Calculated properties

Compound	Space group	Case	measured	Method	Result
Hf6Ta3Sn4C6	P-3m1	-	-	r2SCAN	bulk modulus B0 157 GPa
Sr2AlO3I	P4/nmm	-	-	r²SCAN+rVV10	net magnetization 0.00 μB/atom
Y7As3Se6	C2/m	Cl on Se's site	-	the study of a defect (r²SCAN+rVV10, against HSE06's band edges)	formation energy of the defect with the Fermi level at mid-gap, under growth conditions that favour it -0.75 eV
Mg2FeIr5B2	P4/mbm	-	-	r2SCAN	calculated bandgap energy 0.00 eV
B1 YN	-	-	-	r²SCAN+rVV10	bulk modulus B0 173 GPa
SrO2	Immm	-	SrO2 (tetragonal, I4/mmm): formation enthalpy = -633.5 kJ/mol (298 K)	r2SCAN	formation energy from the elements -2.08 eV per atom
GaTaO4	Pbcn	-	GaTaO4 (P2/c): band gap = 4.61 eV (powder, diffuse reflectance)	HSE06	calculated min. direct gap 4.70 eV; calculated band-gap energy (incl. SOC) 4.65 eV
NiCo2S4	Fd-3m	-	-	r2SCAN	formation energy from the elements -0.54 eV per atom